Calculated properties

wurtzite GaP (space group P6_3mc), +1.5% biaxial strain in the (0001) plane by r2SCAN => V/N 20.8 Å^3/atom; vs measured: unstrained GaP (F-43m): volume 20.24 Å³/atom (diffraction)
GeSiCSn (space group Pmm2) by PBEsol => heat of formation 0.42 eV per atom
NaI (space group Fm-3m), +1.2% biaxial strain in the (001) plane by HSE06@PBE => calculated band gap Eg 4.59 eV; vs measured: unstrained NaI (rock salt, Fm-3m): band gap 5.9 eV (mostly low-temperature values)
cubic perovskite CaCsF3 by LDA => heat of formation -3.75 eV per atom
wurtzite AlN (space group P63mc) by GW (G₀W₀@PBE) => calculated band gap Eg 5.65 eV; vs measured: band gap 6.28 eV
BiMnNa (space group P4/nmm) by PW91 => calculated minimum direct band gap 0.492 eV
BaAl2B2O7 (space group R32) by SevenNet-l3i5 (machine-learned potential) => heat of formation -2.85 eV per atom
Zn5CdO6 (space group Cm), +2% uniaxial strain along [100], other dimensions held by PBE => hole effective mass mh* harmonically averaged over directions 0.280 m₀, energy difference ΔE with respect to the unstrained lattice 2.537 meV/atom, applied uniaxial stress (σ > 0 for tension) 3.382 GPa
TiHfSr2O6 (space group P4/mmm), +2.4% uniaxial strain along [001] by MACE-MPA-0+D3(BJ) (machine-learned potential) => energy difference ΔE with respect to the unstrained lattice 6.565 meV/atom, applied uniaxial stress (σ > 0 for tension) 6.533 GPa
VTi5O10 (space group Amm2), +1% biaxial strain in the (001) plane by CHGNet 0.3.0 (machine-learned potential) => energy difference ΔE with respect to the unstrained lattice 1.025 meV/atom, average in-plane stress (tensile positive) 1.394 GPa
Bi (space group Im-3m) by PBEsol => DOS at the Fermi level 0.645 states/eV per atom, average vF 13.74 10⁵ m/s
ZrCu (space group Cm), +3% biaxial strain in the (010) plane, other dimensions held by PET-OMAD-S (machine-learned potential) => energy difference ΔE with respect to the unstrained lattice 21.77 meV/atom, average in-plane stress (tensile positive) 6.470 GPa
Hg3AsSe4I, sheet, +2% biaxial strain in its plane by PBEsol (remark: doubtful) => ionization energy 5.79 eV
hexagonal InNi2 (space group P6_3/mmc), at 6 GPa by TPSS => density of states N(E) averaged over approximately EF ± 0.2 eV 0.654 states/eV per atom
SnCuMg6 (space group Amm2), +3% biaxial strain in the (001) plane by PBE+D3(BJ) => density of states N(E) averaged over approximately EF ± 0.2 eV 0.356 states/eV per atom
wurtzite GaN (space group P6_3mc) by PBE0@PBE => calculated minimum direct band gap 3.582 eV; vs measured: band gap 3.51 eV (wurtzite, 2 K)
CaMnSi (space group P4/nmm), -0.75% uniaxial strain along [001] by r2SCAN => net magnetization 0.82 μ_B/atom
Ti3C2F (space group P-4m2) by PET-OMat-S (machine-learned potential) => bulk modulus B0 140 GPa
NbFe6Ge6 (space group P6/mmm), spins alternating (0001) planes by r2SCAN+rVV10 (remark: doubtful: it includes the strain energy of another functional's geometry) => E − EFM (reference started ferromagnetic) -31.29 meV per Fe atom
Al2Y (space group Fd-3m), at 2 GPa by MACE-MPA-0 (machine-learned potential) => lowest ω_opt(Γ) (< 0 if imaginary) 121.9 cm^-1
GaYN2 (space group R-3m) by HSE06 => calculated band gap Eg 2.63 eV
AlScP2 (space group R3m) by PBE => V/N 23.4 Å^3/atom
TiSiC2 (space group P3m1) by PET-OMat-S (machine-learned potential) => bulk modulus B0 178 GPa
CSi3 (space group R3m) by GFN1-xTB (tight binding) => V/N 16.3 Å^3/atom